Calculations on ordered NaCl0.6Br0.4 in Immm with PBEsol yield an electron effective mass of 0.35 m₀.
Calculations on BiPTa2O4Te4 in Cm (keeping the BiPTa2O4Se4 lattice) with PBEsol yield an average nearest-neighbor distance of 2.194 Å and an average distance from the Te site to the atoms in its nearest-neighbour shell of 2.685 Å.
Calculations on CoPtIr2Si4 in Pm with PBEsol yield a cell volume per atom of 13.7 Å³ per atom.
With LDA, we obtain for AgSbI4 in P3m1 an incompressibility of 35 GPa.
With GFN1-xTB (tight binding), we obtain for brookite TiO2 (under biaxial strain of -1.6% in the (010) plane) a cell volume per atom of 9.4 Å³ per atom. When unstrained TiO2 (Pbca) is measured, the volume is 10.72 Å³/atom (diffraction).
Calculations on Ta3Cd2 in P4/mbm with LDA yield a cell volume per atom of 18.3 Å³ per atom.
With GLLB-SC, we obtain for ordered Mg0.5Hg0.5F2 in Cmmm (remark: doubtful) an orientationally averaged effective hole mass (harmonic average) of 1.421 m₀.
Calculations on ordered Sc0.75Al0.25N in R-3m with PBEsol yield a calculated band gap E_g of 0.15 eV.
Calculations on alpha-WB in I41/amd (-3% [110] uniaxial strain, lateral dimensions fixed) with r2SCAN yield a calculated band gap E_g of 0.00 eV. As measured, unstrained WB (I41/amd) has a band gap of 0 eV (a metal, no gap).
Calculations on ordered Si0.5Ge0.5 in Cm (under +1.5% shear between [001] and [010]) with PBEsol yield a calculated lowest direct band-gap energy E_dir of 0.409 eV.
Calculations on ordered In0.5Ga0.5P0.75Sb0.25 in Amm2 (under +3% shear between [001] and [010]) with LDA yield a strain-induced change in total energy of 3.050 meV atom⁻¹ and a shear stress of 1.346 GPa.
Calculations on Fe5Mn3 in Cmm2 (under 3 GPa) with PBEsol yield a total magnetic moment per atom of 1.57 Bohr magnetons per atom.
Calculations on MgCu3S4 in P4mm with PBE yield a density of electronic states g(E) within roughly 0.2 eV on either side of the Fermi level of 0.339 states/eV per atom.
Calculations on SnCl4 in P2/c with optB88-vdW (remark: doubtful: it includes the strain energy of another functional's geometry) yield a ΔH_f of -1.03 eV/atom.
Calculations on trigonal Mg3As2 (under biaxial strain of +2% in the (10-10) plane) with PBE (remark: doubtful) yield an electron effective mass of 0.24 m₀.
Calculations on SiO2 in C2/c (-4.5% uniaxial strain parallel to [010]) with GLLB-SC (remark: doubtful) yield an orientationally averaged effective hole mass (harmonic average) of 4.202 m₀.